Calculated properties

1. SnGaMg₂ (I4/mmm): HSE06 hybrid DFT bulk modulus B_0 48 GPa
2. Ni₄SrBa (Immm): DFT (PBEsol) bulk modulus B_0 69 GPa
3. AlCdAsS (R3m): DFT (PBEsol) bulk modulus B_0 67 GPa
4. Ni₂TaMg (Fm-3m): DFT (PBEsol) bulk modulus B_0 171 GPa
5. MoBaO₄ (Cmcm): DFT (PBEsol) bulk modulus B_0 40 GPa [experimental value: MoBaO4 (scheelite, I41/a): bulk modulus = 56 GPa (high-pressure synchrotron powder X-ray diffraction)]
6. Sn₄AgCo (P4/mmm): DFT (PBEsol) bulk modulus B_0 79 GPa
7. In₂CaO₄ (Fd-3m): SevenNet-0 (machine-learned potential) bulk modulus B_0 120 GPa
8. Hg4ZnS5 (R3m): PET-MAD-S 1.6 (machine-learned potential) bulk modulus B_0 57 GPa
9. Nb5Mo (P4/mmm): HSE06 hybrid DFT bulk modulus B_0 197 GPa
10. Nb₂TiCN₂ (P3m1): PET-OMat-S (machine-learned potential) bulk modulus B_0 266 GPa
11. W₂VN₃ (P-62c): DFT (PBEsol) bulk modulus B_0 395 GPa
12. InZnTi₄N₂ (P-6m2): HSE06 hybrid DFT bulk modulus B_0 155 GPa